Task: estimate the PET-MAD-S 1.6 (machine-learned potential) result for BaSrBiF [P4/nmm].
Answer: elastic constant C44 12.21 GPa, Poisson's ratio (Hill average) 0.296, longitudinal speed of sound in a polycrystal 2.849 km/s, transverse speed of sound in a polycrystal 1.535 km/s and elastic Debye temperature 159.3 K

Q: What does MACE-MPA-0 (machine-learned potential) give for KSc2NbO6 [R3]?
A: The elastic constant C44 is 41.64 GPa, the Poisson's ratio (Hill average) is 0.291, the longitudinal speed of sound in a polycrystal is 6.744 km/s, the transverse speed of sound in a polycrystal is 3.663 km/s and the elastic Debye temperature is 514.0 K.

Task: estimate the PET-MAD-S 1.6 (machine-learned potential) result for Ga<sub>2</sub>B<sub>5</sub>N<sub>6</sub>P [R3m, rhombohedral].
Answer: elastic constant C44 148.6 GPa, Poisson's ratio (Hill average) 0.251, Vickers hardness (empirical estimate) 23.33 GPa, longitudinal speed of sound in a polycrystal 10.22 km/s, transverse speed of sound in a polycrystal 5.889 km/s and elastic Debye temperature 964.8 K

Q: What does SevenNet-0 (machine-learned potential) give for ScTa<sub>2</sub>Al<sub>4</sub> [I4/mmm, tetragonal]?
A: The elastic constant C44 is 19.70 GPa, the Poisson's ratio (Hill average) is 0.399, the longitudinal speed of sound in a polycrystal is 4.770 km/s, the transverse speed of sound in a polycrystal is 1.955 km/s and the elastic Debye temperature is 250.7 K.

Q: What does HSE06 give for SrYB2O6 [R-3]?
A: The elastic constant C44 is 34.62 GPa, the Poisson's ratio (Hill average) is 0.328, the longitudinal speed of sound in a polycrystal is 6.053 km/s, the transverse speed of sound in a polycrystal is 3.062 km/s and the elastic Debye temperature is 430.7 K.

Q: What does PBEsol give for AuPbSb [F-43m]?
A: The elastic constant C44 is 8.32 GPa, the Poisson's ratio (Hill average) is 0.408, the longitudinal speed of sound in a polycrystal is 2.897 km/s, the transverse speed of sound in a polycrystal is 1.142 km/s and the elastic Debye temperature is 129.1 K.

Q: What does PET-OMAD-S (machine-learned potential) give for stishovite (silica) [P4<sub>2</sub>/mnm, tetragonal]?
A: The elastic constant C44 is 236.2 GPa, the Poisson's ratio (Hill average) is 0.208, the longitudinal speed of sound in a polycrystal is 11.43 km/s, the transverse speed of sound in a polycrystal is 6.936 km/s and the elastic Debye temperature is 1147 K.
When it is measured, the C44 is 258 GPa (single crystal, Brillouin scattering), the Poisson's ratio is 0.217 (stishovite), the longitudinal speed of sound is 11.771 km/s (stishovite, single crystal, 298 K, Hill average from single-crystal constants, Brillouin scattering), the transverse speed of sound is 7.405 km/s (stishovite, single crystal, 298 K, Hill average from single-crystal constants, Brillouin scattering) and the Debye temperature is 1217 K (stishovite, from elastic constants, from room-temperature mean sound velocity).

Task: estimate the PBEsol result for LiMgZrAu [F-43m, cubic].
Answer: elastic constant C44 81.09 GPa, Poisson's ratio (Hill average) 0.243, longitudinal speed of sound in a polycrystal 4.763 km/s, transverse speed of sound in a polycrystal 2.777 km/s and elastic Debye temperature 353.5 K

Q: What does PET-OMAD-S (machine-learned potential) give for In<sub>4</sub>P<sub>2</sub>AsSb [P-4m2, tetragonal]?
A: The elastic constant C44 is 32.03 GPa, the Poisson's ratio (Hill average) is 0.307, the Vickers hardness (empirical estimate) is 3.617 GPa, the longitudinal speed of sound in a polycrystal is 4.034 km/s, the transverse speed of sound in a polycrystal is 2.130 km/s and the elastic Debye temperature is 232.8 K.

Task: estimate the PET-OMat-S (machine-learned potential) result for W<sub>4</sub>C<sub>2</sub>SiGe [P-6m2, hexagonal].
Answer: elastic constant C44 106.9 GPa, Poisson's ratio (Hill average) 0.352, longitudinal speed of sound in a polycrystal 4.960 km/s, transverse speed of sound in a polycrystal 2.373 km/s and elastic Debye temperature 335.9 K

Task: estimate the LDA result for NbPt<sub>3</sub> [Pm-3m, cubic].
Answer: elastic constant C44 107.1 GPa, Poisson's ratio (Hill average) 0.352, longitudinal speed of sound in a polycrystal 4.742 km/s, transverse speed of sound in a polycrystal 2.266 km/s and elastic Debye temperature 307.1 K

Q: What does MACE-MPA-0 (machine-learned potential) give for Ca<sub>2</sub>HgO<sub>3</sub> [R-3m, rhombohedral]?
A: The elastic constant C44 is 6.71 GPa and the Poisson's ratio (Hill average) is 0.368.

Task: estimate the MACE-MPA-0 (machine-learned potential) result for Sc2Cu3In2 [R-3m].
Answer: elastic constant C44 17.48 GPa, Poisson's ratio (Hill average) 0.361, longitudinal speed of sound in a polycrystal 3.827 km/s, transverse speed of sound in a polycrystal 1.782 km/s and elastic Debye temperature 225.8 K

Q: What does BLYP give for CaAl<sub>2</sub>La [Fm-3m, cubic]?
A: The elastic constant C44 is 36.81 GPa, the Poisson's ratio (Hill average) is 0.244, the longitudinal speed of sound in a polycrystal is 4.515 km/s, the transverse speed of sound in a polycrystal is 2.628 km/s and the elastic Debye temperature is 285.6 K.

Task: estimate the PBEsol result for Ca6SnSe2S6 [Fm-3m].
Answer: elastic constant C44 26.11 GPa, Poisson's ratio (Hill average) 0.235, longitudinal speed of sound in a polycrystal 5.406 km/s, transverse speed of sound in a polycrystal 3.182 km/s and elastic Debye temperature 361.4 K

Task: estimate the PET-MAD-S 1.6 (machine-learned potential) result for Mg<sub>2</sub>RhIn<sub>3</sub> [R-3m, rhombohedral].
Answer: elastic constant C44 42.87 GPa, highest zone-centre vibration of the computed cell 261.1 cm⁻¹, Poisson's ratio (Hill average) 0.341, longitudinal speed of sound in a polycrystal 4.235 km/s, transverse speed of sound in a polycrystal 2.082 km/s and elastic Debye temperature 253.0 K